compound, symmetry, system, functional, remark, result, expt.
NaPS2, R3m, -, DFT (PBEsol), without LO-TO splitting, highest Γ-point phonon frequency 383 1/cm, -
ZnO2, Pa-3, +2% biaxial strain in the (001) plane, HSE06+BSE, -, electron–hole binding energy of the lowest direct excitonic state 1.000 eV; lowest bright exciton energy 3.516 eV; n_BSE(589 nm) 1.911, -
Ba2SrO3, Cmcm, at 6 GPa, DFT (PBEsol), without LO-TO splitting, highest Γ-point phonon frequency 476 1/cm, -
HgCoC4N4Se3S, P1, -, DFT (r2SCAN), -, formation energy 0.18 eV/atom, -
CuAgTa2, P4mm, -, LAK, -, N(E) within ~0.2 eV of EF 0.875 states/eV per atom; average electron speed at the Fermi level 3.905 10⁵ m/s, -
PbCd3Se4, Pmmm, -, PET-OMat-S (machine-learned potential), -, min. optical phonon freq. at Γ (imag. as negative) -46.89 1/cm, -
Zr2Al2O7, Fd-3m, -, DFT (PBEsol), -, min. optical phonon freq. at Γ (imag. as negative) -280.5 1/cm, -
WIr, I41/amd, -, PET-OMAD-S (machine-learned potential), -, volume per atom 14.8 Å³ per atom, WIr (Pmma): volume = 14.78 Å³/atom (diffraction)
ZrTiGe, P4/nmm, -, DFT (PBEsol), -, N(E) within ~0.4 eV of EF 0.834 states/eV per atom; max. Γ phonon freq. (computed cell) 273.0 1/cm, -
Sn2Ir2Ba, I4/mmm, -, DFT (r2SCAN), -, min. optical phonon freq. at Γ (imag. as negative) 75.56 1/cm, -
SrSc2ZrO6, P-3m1, -, ωB97X, -, calculated energy band gap 9.96 eV, -
Cr2Ta, I41/amd, -, MS-PBEl, -, volume per atom 13.5 Å³ per atom, Cr2Ta (P63/mmc): volume = 14.11 Å³/atom (diffraction)
CuHg2GaSe4, I-4, -, hybrid DFT (HSE06), doubtful: it includes the strain energy of another functional's geometry, formation energy -0.47 eV/atom, -
Pd2SiGeS8, P-1, -, DFT-LDA, doubtful: the gap is so narrow that the bands may be inverted, directional harmonic mean hole mass ⟨1/mh*⟩⁻¹ 0.537 m0, -
Sn3Rh3Zr3Li2Na, Imm2, at 3 GPa, DFT (r2SCAN), -, min. optical phonon freq. at Γ (imag. as negative) 102.0 1/cm, -
ZnCd2MgSe4, Pm, at 2 GPa, GW (G0W0 from r²SCAN), -, calculated smallest direct gap 2.422 eV, -
Al4NiRh3, P4/mmm, -, DFT (PBEsol), -, compression modulus 202 GPa, -
ZnHg2Mg2Te5, R3m, -, DFT (r2SCAN), -, a 4.560 Å; c 55.63 Å; crystal density 5.734 g cm⁻³; ⟨dNN⟩ 2.761 Å, -
pyrite iridium(IV) oxide, -, -, SCAN, -, N(E) within ~0.4 eV of EF 0.612 states/eV per atom, -
CuPt2W, P4/mmm, -1.5% biaxial strain in the (100) plane, DFT (PBEsol), -, min. optical phonon freq. at Γ (imag. as negative) 105.5 1/cm, -
K2ZnGeO4, I-4, -, r²SCAN+D3(BJ), -, calculated energy band gap 3.57 eV, -
AgPd3Hf2, P4mm, -, DFT (PBEsol), without LO-TO splitting, highest Γ-point phonon frequency 188 1/cm, -
Sn3Ge5, P-4m2, -1.5% biaxial strain in the (110) plane, DFT (r2SCAN), -, a 4.248 Å; c 11.88 Å; crystal density 5.572 g cm⁻³; ⟨dNN⟩ 2.578 Å; d_min(Ge–first shell) 2.510 Å; maximum distance from Ge to its first-shell neighbors 2.623 Å, -
ZrHfS4, C2/m, "-4.5% uniaxial strain along [010], other dimensions held", HSE12s, -, calculated smallest direct gap 1.300 eV, -